Computed values

Task: estimate the DFT-PBE result for orthorhombic O₈Si₃Zr (Fmm2) (-2% uniaxial strain parallel to [001]).
Answer: lattice constant a 5.510 Å, b-axis lattice constant 13.14 Å, unit-cell edge length c 13.75 Å, crystallographic density D_x 2.024 g/cm³, mean NN distance 1.648 Å and minimum first-shell coordination distance d_min of O 1.616 Å

Q: What does DFT-PBEsol give for orthorhombic Co₂P (Pnma)?
A: The lattice constant a is 5.411 Å, the b-axis lattice constant is 3.469 Å, the unit-cell edge length c is 6.532 Å, the crystallographic density D_x is 8.064 g/cm³ and the mean NN distance is 2.164 Å.
Experimentally, it has a = 5.646, b = 3.513, c = 6.608 Å (diffraction, on the paper's own axes) and a density of 7.55 g/cm³ (X-ray).

Q: What does DFT-PBE give for Pt2GeSi (Pmc21) (+1.5% biaxial strain in the (001) plane)?
A: The lattice constant a is 3.742 Å, the b-axis lattice constant is 6.206 Å, the unit-cell edge length c is 5.657 Å, the crystallographic density D_x is 12.41 g/cm³, the mean NN distance is 2.456 Å and the minimum first-shell coordination distance d_min of Pt is 2.405 Å.

Q: What does DFT (LDA) give for monoclinic AuInSn (Cm)?
A: The lattice constant a is 15.41 Å, the b-axis lattice constant is 4.590 Å, the unit-cell edge length c is 6.540 Å, the crystallographic density D_x is 10.19 g/cm³, the mean NN distance is 2.818 Å and the β angle of the conventional unit cell is 114.5 °.

Task: estimate the DFT-PBEsol result for monoclinic Hf₂NbO₈Ti (P2) (-0.75% uniaxial strain parallel to [010]).
Answer: lattice constant a 5.579 Å, b-axis lattice constant 5.517 Å, unit-cell edge length c 5.778 Å, crystallographic density D_x 6.662 g/cm³, mean NN distance 1.991 Å and minimum first-shell coordination distance d_min of O 1.964 Å

Task: estimate the DFT-PBE result for monoclinic C₅Nb₃W₃ (Cm) (+2.4% uniaxial strain parallel to [100]).
Answer: lattice constant a 5.540 Å, b-axis lattice constant 9.386 Å, unit-cell edge length c 5.361 Å, crystallographic density D_x 11.31 g/cm³, mean NN distance 2.120 Å and minimum first-shell coordination distance d_min of W 2.060 Å

Q: What does DFT-r2SCAN give for orthorhombic As₆Ca₅Ga₂ (Pbam)?
A: The lattice constant a is 11.39 Å, the b-axis lattice constant is 13.18 Å, the unit-cell edge length c is 4.154 Å, the crystallographic density D_x is 4.205 g/cm³, the mean NN distance is 2.687 Å and the minimum first-shell coordination distance d_min of Ga is 2.472 Å.
As measured, it has a = 11.357, b = 13.224, c = 4.138 Å (diffraction, on the paper's own axes) and a density of 4.11 g/cm³ (orthorhombic, directly measured).

Task: estimate the DFT-PBE result for monoclinic Si₄TaW (C2/m) ((010) in-plane biaxial strain of -1.2%).
Answer: lattice constant a 8.549 Å, b-axis lattice constant 3.284 Å, unit-cell edge length c 6.438 Å, crystallographic density D_x 9.458 g/cm³, mean NN distance 2.636 Å and minimum first-shell coordination distance d_min of Si 2.630 Å

Task: estimate the DFT-PBEsol result for tetragonal AlO₄P (I4̄).
Answer: lattice constant a 5.051 Å, unit-cell edge length c 7.417 Å and crystallographic density D_x 2.141 g/cm³
In experiments on AlO4P (phase not stated), the density is 2.56 g/cm³ (296 K).

Task: estimate the DFT-r2SCAN result for Rh5B4 (P63/mmc) (at 5 GPa).
Answer: lattice constant a 3.307 Å, unit-cell edge length c 20.13 Å, crystallographic density D_x 9.715 g/cm³, mean NN distance 2.116 Å, minimum first-shell coordination distance d_min of Rh 2.064 Å and longest Rh bond length in the first coordination shell 2.274 Å
Measurements on Rh5B4 (P63/mmc) at ambient pressure find a = 3.306, c = 20.394 Å (diffraction). Measurements on Rh5B4 (hexagonal, P63/mmc) at ambient pressure find a density of 9.6 g/cm³ (theoretical density from lattice).

Q: What does DFT-PBEsol give for CsTiBr3 (P63/mmc) (+1% biaxial strain in the (0001) plane)?
A: The lattice constant a is 7.768 Å, the unit-cell edge length c is 5.820 Å, the crystallographic density D_x is 4.591 g/cm³, the mean NN distance is 2.849 Å, the minimum first-shell coordination distance d_min of Br is 2.636 Å and the longest Br bond length in the first coordination shell is 2.636 Å.
Experimentally, unstrained CsTiBr3 (hexagonal, P63/mmc) has a = 7.64, c = 6.16 Å.

Q: What does DFT-r2SCAN give for orthorhombic HfN₂Ti₃ (Pmn2₁) ((001) in-plane biaxial strain of +1.2%)?
A: The lattice constant a is 3.121 Å, the b-axis lattice constant is 10.20 Å, the unit-cell edge length c is 4.988 Å, the crystallographic density D_x is 7.326 g/cm³, the mean NN distance is 2.107 Å and the minimum first-shell coordination distance d_min of Ti is 2.075 Å.